{"compound": "Al4Te2SeS", "space_group": "#156", "system": "uniaxial strain ε = -1% along [1-100]", "method": "PBE+D3(BJ)", "unit-cell edge length a [Å]": 3.829, "unit-cell edge length c [Å]": 16.50, "mass per unit volume [g/cm³]": 3.736, "average nearest-neighbor distance ⟨d_NN⟩ [Å]": 2.511, "shortest Se–neighbor distance in the first coordination shell [Å]": 2.478, "longest Se–neighbour distance in the first coordination sphere [Å]": 2.486}
{"compound": "Hf3NbFe8 intermetallic", "space_group": "#156", "system": "uniaxial strain ε = -1.6% along [0001]", "method": "DFT-PBE", "unit-cell edge length a [Å]": 4.927, "unit-cell edge length c [Å]": 7.855, "mass per unit volume [g/cm³]": 10.81, "average nearest-neighbor distance ⟨d_NN⟩ [Å]": 2.556, "shortest Hf–neighbor distance in the first coordination shell [Å]": 2.789, "longest Hf–neighbour distance in the first coordination sphere [Å]": 3.013}
{"compound": "tin tungsten oxide SnWO5", "space_group": "#6", "system": "external pressure of 10 GPa", "method": "DFT-PBE", "unit-cell edge length a [Å]": 3.711, "unit cell dimension b [Å]": 3.727, "unit-cell edge length c [Å]": 6.446, "mass per unit volume [g/cm³]": 7.137, "average nearest-neighbor distance ⟨d_NN⟩ [Å]": 1.889, "longest O–neighbour distance in the first coordination sphere [Å]": 2.150}
{"compound": "wurtzite AlN", "space_group": "#186", "system": "(0001) in-plane biaxial strain of -0.5%", "method": "DFT-PBEsol", "unit-cell edge length a [Å]": 3.098, "unit-cell edge length c [Å]": 4.998, "mass per unit volume [g/cm³]": 3.276, "average nearest-neighbor distance ⟨d_NN⟩ [Å]": 1.886, "shortest Al–neighbor distance in the first coordination shell [Å]": 1.886, "longest Al–neighbour distance in the first coordination sphere [Å]": 1.902, "observed": "unstrained AlN (cph, P63mc): density = 3.27 g/cm³ (from lattice parameter); unstrained AlN (wurtzite, P63mc): a = 3.111, c = 4.978 Å (bulk macrocrystals)"}
{"compound": "Bi2InGaO6", "space_group": "P-6m2", "system": "at 1.5 GPa", "method": "DFT-PBEsol", "unit-cell edge length a [Å]": 3.662, "unit-cell edge length c [Å]": 12.23, "mass per unit volume [g/cm³]": 8.162, "average nearest-neighbor distance ⟨d_NN⟩ [Å]": 2.085, "shortest In–neighbor distance in the first coordination shell [Å]": 2.114, "longest In–neighbour distance in the first coordination sphere [Å]": 2.114}
{"compound": "CoI2", "space_group": "P-3m1", "system": "at 2 GPa", "method": "rev-vdW-DF2", "unit-cell edge length a [Å]": 3.818, "unit-cell edge length c [Å]": 5.956, "mass per unit volume [g/cm³]": 6.908, "average nearest-neighbor distance ⟨d_NN⟩ [Å]": 2.631, "shortest Co–neighbor distance in the first coordination shell [Å]": 2.631, "longest Co–neighbour distance in the first coordination sphere [Å]": 2.631, "observed": "CoI2 (P-3m1) at ambient pressure: a = 3.96 Å, density = 5.6 g/cm³"}
{"compound": "karrooite (Ti2MgO5)", "system": "(001) in-plane biaxial strain of +2%", "method": "DFT-PBE", "unit-cell edge length a [Å]": 3.828, "unit cell dimension b [Å]": 10.01, "unit-cell edge length c [Å]": 9.978, "mass per unit volume [g/cm³]": 3.474, "average nearest-neighbor distance ⟨d_NN⟩ [Å]": 1.921, "shortest Mg–neighbor distance in the first coordination shell [Å]": 2.048, "observed": "Ti2MgO5 (Cmcm): a = 3.739, b = 9.719, c = 10.016 Å (powder XRD, on the paper's own axes); unstrained Ti2MgO5 (Cmcm): density = 3.58 g/cm³"}
{"compound": "scandium barium niobium oxide ScBa2NbO6", "space_group": "#123", "system": "(001) in-plane biaxial strain of -0.8%", "method": "DFT-r2SCAN", "unit-cell edge length a [Å]": 4.083, "unit-cell edge length c [Å]": 8.347, "mass per unit volume [g/cm³]": 6.068, "average nearest-neighbor distance ⟨d_NN⟩ [Å]": 2.165, "shortest Sc–neighbor distance in the first coordination shell [Å]": 2.042, "longest Sc–neighbour distance in the first coordination sphere [Å]": 2.228}
{"compound": "zirconium cobalt boride Zr4Co2B", "space_group": "#227", "method": "DFT-PBE", "unit-cell edge length a [Å]": 12.40}
{"compound": "Ge2BiSbTe5", "space_group": "R3m", "system": "-1.6% biaxial strain in the (0001) plane", "method": "rev-vdW-DF2", "unit-cell edge length a [Å]": 4.191, "unit-cell edge length c [Å]": 54.38, "mass per unit volume [g/cm³]": 6.708, "average nearest-neighbor distance ⟨d_NN⟩ [Å]": 2.956, "shortest Bi–neighbor distance in the first coordination shell [Å]": 3.072, "longest Bi–neighbour distance in the first coordination sphere [Å]": 3.202}
{"compound": "silver copper antimonide Ag2CuSb", "space_group": "#156", "system": "external pressure of 2.5 GPa", "method": "DFT-r2SCAN", "unit-cell edge length a [Å]": 3.071, "unit-cell edge length c [Å]": 8.878, "mass per unit volume [g/cm³]": 9.184, "average nearest-neighbor distance ⟨d_NN⟩ [Å]": 2.714, "mean Sb-site bond distance (CN = 12) [Å]": 3.010}
{"compound": "Hf2Ni3Si4", "space_group": "Cmce", "system": "+1% biaxial strain in the (001) plane", "method": "DFT-r2SCAN", "unit-cell edge length a [Å]": 5.199, "unit cell dimension b [Å]": 13.70, "unit-cell edge length c [Å]": 6.776, "mass per unit volume [g/cm³]": 8.880, "average nearest-neighbor distance ⟨d_NN⟩ [Å]": 2.408, "shortest Ni–neighbor distance in the first coordination shell [Å]": 2.290}
{"compound": "VNbZnCdO7", "space_group": "#1", "system": "(001) in-plane biaxial strain of -2%", "method": "DFT-PBE", "unit-cell edge length a [Å]": 5.256, "unit cell dimension b [Å]": 5.321, "unit-cell edge length c [Å]": 6.007, "mass per unit volume [g/cm³]": 4.580, "average nearest-neighbor distance ⟨d_NN⟩ [Å]": 1.822, "shortest Nb–neighbor distance in the first coordination shell [Å]": 1.849}
{"compound": "GeS", "space_group": "#160", "method": "rev-vdW-DF2", "unit-cell edge length a [Å]": 3.798, "unit-cell edge length c [Å]": 9.829, "mass per unit volume [g/cm³]": 4.248, "average nearest-neighbor distance ⟨d_NN⟩ [Å]": 2.559, "observed": "GeS (amorphous): density = 3.31 g/cm³ (freshly precipitated powder)"}
{"compound": "indium gallium aluminum antimonide InGa3AlSb5", "space_group": "#44", "system": "(001) in-plane biaxial strain of -1.2%", "method": "DFT-PBE", "unit-cell edge length a [Å]": 4.415, "unit cell dimension b [Å]": 4.417, "unit-cell edge length c [Å]": 31.73, "mass per unit volume [g/cm³]": 5.153, "average nearest-neighbor distance ⟨d_NN⟩ [Å]": 2.705, "shortest In–neighbor distance in the first coordination shell [Å]": 2.823}
{"compound": "zirconium sulfide ZrS2", "space_group": "#164", "system": "(0001) in-plane biaxial strain of -2.25%", "method": "PBE+D3(BJ)", "unit-cell edge length a [Å]": 3.552, "unit-cell edge length c [Å]": 5.763, "mass per unit volume [g/cm³]": 4.097, "average nearest-neighbor distance ⟨d_NN⟩ [Å]": 2.540, "shortest S–neighbor distance in the first coordination shell [Å]": 2.540, "longest S–neighbour distance in the first coordination sphere [Å]": 2.540, "observed": "unstrained ZrS2 (hexagonal, P-3m1): a = 3.662 Å, density = 3.82 g/cm³ (theoretical density)"}